{"formula": "SrTcO3", "sg": "C2/c", "observed": "SrTcO3 (perovskite, Pnma): ordered moment = 1.9 μB (powder, for Tc, earlier experiment)", "xc": "r²SCAN", "maximum local magnetic moment [μ_B]": 1.47, "saturation magnetization [T]": 0.00, "energy advantage of parallel spin alignment over the best alternative arrangement [meV per magnetic atom]": -258}
{"formula": "V3Co2NiSi3", "sg": "Amm2", "xc": "r²SCAN", "G-modulus [GPa]": 126, "E-modulus [GPa]": 310}
{"formula": "CuW2O6", "sg": "Amm2", "xc": "r²SCAN", "atomic volume [Å^3/atom]": 13.6}
{"formula": "Ta2Mn2Fe2Si5", "sg": "Ibam", "xc": "r²SCAN", "compression modulus [GPa]": 175}
{"formula": "Mg3ScN3", "sg": "P-31m", "xc": "r²SCAN", "ΔH_f [eV/atom]": -0.98}
{"formula": "SnNb2O5", "sg": "P-1", "xc": "r2SCAN+rVV10", "D_calc [g/cm^3]": 5.68, "energy above the convex hull of competing phases [meV/atom]": 62, "cohesive energy (E_coh) [eV/atom]": 6.41, "N(E_F) [per eV per atom]": 0.14}
{"formula": "Fe3Ga4Al3", "sg": "Im-3m", "xc": "r²SCAN", "maximum local magnetic moment [μ_B]": 2.15, "saturation magnetization [T]": 0.12, "absolute spin polarisation at the Fermi level [%]": 16, "energy advantage of parallel spin alignment over the best alternative arrangement [meV per magnetic atom]": -43}
{"formula": "BiVO4", "sg": "C2", "observed": "BiVO4 (Pbcn): volume = 13.51 Å³/atom (diffraction)", "xc": "r²SCAN", "atomic volume [Å^3/atom]": 13.0}
{"formula": "Ru34SiO2", "sg": "P-3m1", "xc": "r²SCAN", "atomic volume [Å^3/atom]": 13.4}
{"formula": "Zr2S5", "sg": "C2/m", "xc": "r2SCAN+rVV10", "atomic volume [Å^3/atom]": 22.9}
{"formula": "Li3In3Sn5(10-10) surface", "sg": "P6_3mc", "xc": "r2SCAN+rVV10", "vacuum work function [eV]": 3.79}
{"formula": "In4C", "sg": "Pmma", "xc": "r²SCAN", "total magnetic moment per atom [Bohr magnetons per atom]": 0.00}
{"formula": "RbAgFeF6", "sg": "P-421m", "xc": "r2SCAN+U", "maximum local magnetic moment [μ_B]": 4.00, "saturation magnetization [T]": 0.00, "energy advantage of parallel spin alignment over the best alternative arrangement [meV per magnetic atom]": -142}
{"formula": "VPt", "sg": "P4/mmm", "xc": "r²SCAN", "D_calc [g/cm^3]": 14.38, "cohesive energy (E_coh) [eV/atom]": 5.81, "N(E_F) [per eV per atom]": 0.645}
{"formula": "CoGaAl2", "sg": "Pnma", "xc": "r²SCAN", "atomic volume [Å^3/atom]": 14.1}
{"formula": "BN", "sg": "Pmc2_1", "xc": "r²SCAN", "total magnetic moment per atom [Bohr magnetons per atom]": 0.00}
{"formula": "BaMn2N2", "sg": "C2/c", "xc": "r²SCAN", "atomic volume [Å^3/atom]": 14.9}
{"formula": "La2MgTe4", "sg": "Fd-3m", "xc": "r2SCAN+rVV10", "total magnetic moment per atom [Bohr magnetons per atom]": 0.00}
{"formula": "Fe5SiB2", "sg": "I4/mcm", "xc": "GGA-PBEsol", "compression modulus [GPa]": 216}
{"formula": "CaLa2IrO6", "sg": "P21/m", "xc": "r2SCAN+rVV10", "atomic volume [Å^3/atom]": 14.5}
{"formula": "Ti2TaC", "sg": "P2_1/m", "case": "spin polarization neglected", "xc": "r²SCAN", "atomic volume [Å^3/atom]": 14.6}
{"formula": "Co6PdPt", "sg": "P-6m2", "case": "(10-10) surface", "xc": "r²SCAN", "γ_surf [J/m^2]": 2.01}
{"formula": "V3Tc4Mn", "sg": "Im-3m", "case": "(211) surface", "xc": "r2SCAN+rVV10", "γ_surf [J/m^2]": 3.48}
{"formula": "ordered Ga1.5Al0.5O3", "sg": "P6_3/mcm", "xc": "r²SCAN", "ΔH_f [eV/atom]": -2.11}